Calculations on KMo3Te3 (No. 176) with SevenNet-0 (machine-learned potential) yield a cell volume per atom of 28.7 Å^3/atom.
Calculations on the (100) LaPd2Sb2 surface (No. 129) (film 4.6 angstroms in thickness) with r2SCAN yield an E_vac − EF of 4.29 eV.
Calculations on a film, in (100) orientation, of TaW (about 8 Å thick, with titanium in place of the outermost tantalum) with PBEsol yield an electronic density of states near the Fermi level (within about 0.2 eV) of 1.161 states/eV per atom.
With r2SCAN, we obtain for the (0001) hexagonal diamond Sn surface (No. 194) (H-terminated 18.9 Å slab) (remark: doubtful) an electronic density of states near the Fermi level (within about 0.2 eV) of 0.016 states/eV per atom.
With PBEsol, we obtain for the (110) InTe surface (No. 12) (film 8.3 angstroms in thickness) a surface formation energy of 0.22 J/m2.
Calculations on the neutral Nb_Ta defect in NbP2Ta (No. 44) (32-atom supercell) with optB88-vdW yield an electronic density of states near the Fermi level (within about 0.4 eV) of 0.342 states/eV per atom.
Calculations on CdSSe2TeZn3 (No. 8) with PBE+D3 (remark: doubtful: it includes the strain energy of another functional's geometry) yield an energy of mixing ΔE_mix (reference states: Zn4TeSe2S and Cd4TeSe2S, both in space group P-42m) of 10.80 meV/atom.
With PBE, we obtain for the (100) Fe5Ni surface (No. 65) (film 8.1 angstroms in thickness) a net spin moment of 2.38 μB/atom.
Calculations on Si2VY (No. 26) with SevenNet-l3i5 (machine-learned potential) yield a G_Hill of 42.12 GPa and an E_Hill of 110.8 GPa.
Calculations on a film, in (110) orientation, of SSeSn (~8 Å slab cut parallel to {100} of the cubic parent structure, with Te occupying the outermost S sites) with r2SCAN yield an electron affinity (EA) of 4.90 eV.
Calculations on the neutral Te_Sb defect in a sheet of BiSbSeTe2 (20-atom supercell) with PBEsol (remark: doubtful) yield a M_tot per cell of 0.333 μ_B and a largest local spin magnetic moment μ_spin of 0.087 μ_B.
With LDA, we obtain for the (110) Se2Si surface (No. 122) (film 8.5 angstroms in thickness) an electron affinity (EA) of 4.55 eV.
With LDA, we obtain for the (100) surface of PtPdSi (I-4m2) (12.1 Å film) an electronic density of states near the Fermi level (within about 0.2 eV) of 0.320 states/eV per atom.
Calculations on the (11-20) surface of Pb2STe (R-3m) (4.4 Å film) with r2SCAN yield a surface formation energy of 0.20 J/m2.
Calculations on the Bi_Mg defect in MgO4Zn3 (No. 156) (1 out of 4) with LDA yield a calculated largest spacing between adjacent energy levels near the Fermi level of 1.358 eV and a calculated E_gap (HOMO-LUMO) of 0.000 eV. In the lab, MgO4Zn3 (alloy, P63mc) shows a band gap of 3.83 eV (film, optical absorption).
Calculations on a neutral S-on-Sn antisite (next to 3 Se and 3 Te) in Sn2S2SeTe (P3m1) (under -0.75% of biaxial strain in the (0001) plane (on the ordered crystal's own axes), 24-atom cell, from the pure elements) with MACE-MPA-0 (machine-learned potential) (remark: doubtful: it includes the strain energy of another functional's geometry) yield an E_form of 1.58 eV.
Calculations on the (10-10) Br5Mg4P surface (No. 189) (film 13.6 angstroms in thickness) with revPBE+D3(BJ) (remark: doubtful: it includes the strain energy of another functional's geometry) yield a surface formation energy of 0.25 J/m2.
With optB88-vdW, we obtain for TiIrSi2 (Pmc21) (remark: doubtful: it includes the strain energy of another functional's geometry) an enthalpy of formation of -0.40 eV per atom.
Calculations on the (110) surface of diamond cubic Si (Fd-3m) (9.6 Å film, hydrogen-capped) with HSE06 yield a calculated band-gap energy of 1.69 eV. Measurements on bulk Si (diamond cubic, Fd-3m) find a band gap of 1.12 eV (300 K, absorptance spectroscopy with Tauc analysis).
With PET-OMat-S (machine-learned potential), we obtain for CuS4Zn (No. 14) (remark: without LO-TO splitting) an ω_max(Γ) of 493 cm^-1.
With PBE0@PBE, we obtain for a 2D sheet of α-INZr (2L) a calculated direct gap Eg,dir of 3.196 eV.
Calculations on the Ga_Au defect (13-fold site) in gamma-brass Au5Cd8 (1 out of 10) with r2SCAN (remark: doubtful) yield an electronic density of states near the Fermi level (within about 0.4 eV) of 0.173 states/eV per atom.
Calculations on a 2D sheet of Pt2SSeTe2 with PBEsol yield an electron band mass of 1.40 mₑ.
Calculations on C11b Ge2Mo ((001) biaxial strain, ε∥ = +1%) with PBEsol yield a length of lattice vector a of 3.332 Å and a cell length c of 8.150 Å. Measurements on unstrained Ge2Mo (β, I4/mmm) find a = 3.313, c = 8.195 Å (X-ray diffraction).
Calculations on the (11-20) C2SiTa surface (No. 160) (film 8.0 angstroms in thickness) with PBE yield an E_vac − EF of 4.11 eV.
Calculations on the (11-20) surface of Al4AsSb3 (R3m) (6.4 Å film) with PBEsol (remark: doubtful) yield an E_vac − EF of 5.02 eV.
Calculations on the P_S defect in Ga4SSeTe2 (No. 156) (1 out of 4) with PBE+D3(BJ) yield a substitution energy E_sub of 1.32 eV.
Calculations on the (001) surface of SnGe (Pmma) (18.5 Å film, hydrogen-capped) with LDA yield a surface energy referenced to the bulk and molecular H2 of 0.528 J/m2.
With MACE-MPA-0 (machine-learned potential), we obtain for Sb substituting for Sn (4-fold site) in Sn3N4 (I41/amd) (1 in 12) a substitution energy E_sub of 1.60 eV.
With PBE0@PBE, we obtain for the (100) AlAs2Ga surface (No. 5) (film 8.1 angstroms in thickness) a calculated direct gap Eg,dir of 2.455 eV.
Calculations on Ge2O8TiZr (No. 3) with PBE yield an average high-frequency dielectric constant of 4.878 and a direction-averaged n(0) of 2.209.
Calculations on Al4Co (No. 87) with PBEsol yield an enthalpy of formation of -0.17 eV per atom. Experimentally, Al4Co (γ) has a formation enthalpy of -161 kJ/mol.